Task: estimate the PBEsol0 result for neutral antisite P on the Co sublattice (PCo) in lithium cobalt(II) phosphate (C2/c, monoclinic) (42-site supercell) (remark: doubtful).
Answer: theoretical max. energy gap near EF 1.530 eV
As measured, undoped LiCoPO4 (Pnma) has an optical gap of 4.6 eV (powder, main absorption edge in diffuse reflectance).

Q: What does HSE06 give for Au incorporated on the Cd sublattice (AuCd) in wurtzite-stannite Cu2CdSiSe4 (substitution level 1/4)?
A: The theoretical max. energy gap near EF is 1.523 eV and the theoretical occupied-unoccupied gap is 0.000 eV.

Task: estimate the HSE06 result for Ge incorporated on the In sublattice (GeIn) (site 1 of 3) in Sc2In3GaN6 (P3m1, trigonal) (substitution level 1/9).
Answer: theoretical max. energy gap near EF 1.941 eV and theoretical occupied-unoccupied gap 0.000 eV

Task: estimate the N12-SX result for CsAgAu2Se2 (C2/m, monoclinic).
Answer: theoretical max. energy gap near EF 2.163 eV and theoretical occupied-unoccupied gap 2.163 eV

Q: What does TASK give for a neutral Te vacancy (site 4 of 6) in Mg2Cd5HgTe8 (Cm) (32-atom cell)?
A: The theoretical max. energy gap near EF is 1.578 eV and the theoretical occupied-unoccupied gap is 1.578 eV.

Task: estimate the r2SCAN result for Zn incorporated on the Pd sublattice (ZnPd) (site 3 of 3) in tetragonal palladium monosulfide (substitution level 1/16).
Answer: theoretical max. energy gap near EF 0.277 eV and theoretical occupied-unoccupied gap 0.277 eV
Measurements on undoped PdS (P42/m) find a band gap of 1.6 eV.

Q: What does WC give for Bi incorporated on the Sb sublattice (BiSb) (site 2 of 2) in ordered AlAs0.4Sb0.6 (Cm, monoclinic) (substitution level 1/9)?
A: The theoretical max. energy gap near EF is 0.689 eV and the theoretical occupied-unoccupied gap is 0.689 eV.

Q: What does M06-SX give for Cd6ZnSe3Te4 (P1, triclinic)?
A: The theoretical max. energy gap near EF is 1.414 eV and the theoretical occupied-unoccupied gap is 1.414 eV.

Q: What does DSH give for a neutral Zn-site vacancy (VZn) (site 3 of 3) in Mg3CdZn3O7 (R3m, rhombohedral) (42-site supercell)?
A: The theoretical max. energy gap near EF is 0.786 eV, the total magnetization of the cell is 2 μB and the highest spin magnetic moment among all atomic sites is 0.691 μB.

Task: estimate the LAK result for a neutral H-site vacancy (VH) (site 2 of 2) in Cs2PdH4 (P42/mnm, tetragonal) (28-site supercell).
Answer: theoretical max. energy gap near EF 1.134 eV and theoretical occupied-unoccupied gap 1.040 eV

Q: What does HSE06 give for Gd2Ge2O7 (P1)?
A: The theoretical max. energy gap near EF is 5.468 eV, the theoretical occupied-unoccupied gap is 5.468 eV and the highest spin magnetic moment among all atomic sites is 6.849 μB.

Task: estimate the HSE06 result for Ba3CaTe4 (P2/c).
Answer: theoretical max. energy gap near EF 2.290 eV and theoretical occupied-unoccupied gap 2.290 eV